Calculated properties

Experiment gives NiGe (Pnma) a volume of 13.40 Å³/atom (diffraction). Calculations on orthorhombic NiGe in Pnma with DFT (PBE) yield an average volume per atom of 14 Å3/atom.
With MACE-MPA-0+D3(BJ) (machine-learned potential), we obtain for NbVO₅ in C2/m an average volume per atom of 14 Å3/atom.
With DFT (r2SCAN), we obtain for VTl₂CS in P6̄m2 an average volume per atom of 20 Å3/atom.
With PBE+D3(BJ), we obtain for NbSSe in P3̄m1 an average volume per atom of 20 Å3/atom.
When PtGe2 (Pnnm) is measured, the volume is 17.39 Å³/atom (diffraction). Calculations on PtGe₂ (platinum digermanide) in Pnnm with DFT (r2SCAN) yield an average volume per atom of 18 Å3/atom.
When FeNi3 (Pm-3m) is measured, the volume is 11.14 Å³/atom (diffraction). Calculations on FeNi₃ in I4/mmm with DFT (PBEsol) yield an average volume per atom of 11 Å3/atom.
With DFT (r2SCAN), we obtain for Cu₄SO in P4̄3m an average volume per atom of 16 Å3/atom.
Measurements on Fe (Fm-3m) find a volume of 11.58 Å³/atom (diffraction). With DFT (PBEsol), we obtain for Fe in Fm-3m (remark: doubtful) an average volume per atom of 10 Å3/atom.
Measurements on AlSb (F-43m) find a volume of 28.86 Å³/atom (diffraction). With DFT (PBEsol), we obtain for AlSb in F-43m an average volume per atom of 29 Å3/atom.
Calculations on GaAlIn₆N₈ in Pm with GFN1-xTB (tight binding) yield an average volume per atom of 16 Å3/atom.
Calculations on Si3Ge5 in Cm with Tersoff (force field) yield an average volume per atom of 23 Å3/atom.
With DFT (PBEsol), we obtain for Fe₂TeSe₃ in Pm an average volume per atom of 17 Å3/atom.
With PET-OMat-S (machine-learned potential), we obtain for PtSn₃Se₂S₆ in R3̄m an average volume per atom of 25 Å3/atom.
With MACE-MPA-0 (machine-learned potential), we obtain for HfGeZrTiO₈ in Pm an average volume per atom of 12 Å3/atom.
Calculations on GaIn₄BP₃As₃ in Cm with DFT (r2SCAN) yield an average volume per atom of 23 Å3/atom.
Measurements on Ta2O5 (Pmmm) find a volume of 12.73 Å³/atom (diffraction). Calculations on Ta₂O₅ (tantalum pentoxide) in Cmmm with DFT (r2SCAN) yield an average volume per atom of 14 Å3/atom.